DFT results

With revPBE+D3(BJ), we obtain for K4TeO5 in P-1, No. 2 a calculated lowest direct band-gap energy E_dir of 2.187 eV.
Calculations on Mo3ZrN2 in Amm2, No. 38 (under 15 GPa) with LDA yield a density of electronic states g(E) within roughly 0.2 eV on either side of the Fermi level of 0.598 states/eV per atom.
Calculations on ZrRu2 in P63/mmc with PBEsol yield a density of electronic states g(E) within roughly 0.4 eV on either side of the Fermi level of 1.010 states/eV per atom.
Calculations on Ga3AlAs4 in P3m1 (+1.2% uniaxial strain along [0001]) with PBEsol (remark: without LO-TO splitting) yield an ω_max(Γ) of 358 1/cm.
Calculations on a two-dimensional crystal of NbOSe with r2SCAN (remark: doubtful) yield an E_vac − E_F of 5.45 eV.
With LDA, we obtain for PtBrCl in Cc, No. 9 an electron effective mass m* of 0.57 m_0.
In the lab, Rh (Fm-3m) shows a volume of 13.75 Å³/atom (diffraction). With PBEsol, we obtain for hcp Rh (remark: doubtful) an atomic volume of 13.5 Å^3/atom.
When AuO2F6 (P-1) at ambient pressure is measured, the volume is 13.27 Å³/atom (diffraction). Calculations on α-AuO2F6 (under 4 GPa) with rev-vdW-DF2 yield an atomic volume of 11.5 Å^3/atom.
Calculations on Ruddlesden-Popper Ba2SnO4 in I4/mmm with LAK yield a calculated E_gap of 3.36 eV.
Calculations on InGaAlAs3 in P3m1, No. 156 with MACE-MPA-0 (machine-learned potential) yield an atomic volume of 25.5 Å^3/atom.
Calculations on Nb4AsP3 in C2, No. 5 (under biaxial strain of +2% in the (010) plane) with PET-MAD-S 1.6 (machine-learned potential) yield an atomic volume of 16.7 Å^3/atom.
Calculations on Cr2Ir3Cu3 in P-4m2, No. 115 (under 15 GPa) with PBEsol yield a density of electronic states g(E) within roughly 0.2 eV on either side of the Fermi level of 0.646 states/eV per atom, a spin polarisation near the Fermi level of 61.08 % and a maximum local spin moment of 2.264 μB.
With r²SCAN+rVV10, we obtain for SnAsBr in P3m1, No. 156 an a-axis lattice constant of 3.986 angstrom, a lattice parameter c of 6.202 angstrom, a density of 5.323 g/cm^3 and a mean nearest-neighbor separation of 2.760 angstrom.
With HSE06@PBE, we obtain for ZnSO4 in F-43m, No. 216 a calculated E_gap of 6.21 eV.
Calculations on AuIn3Sn4 in C2/m, No. 12 with MACE-MPA-0 (machine-learned potential) yield a formation energy of 0.02 eV atom⁻¹.
Calculations on InBSeF4 in F-43m, No. 216 with PBE (remark: doubtful) yield a density of electronic states g(E) within roughly 0.2 eV on either side of the Fermi level of 0.081 states/eV per atom.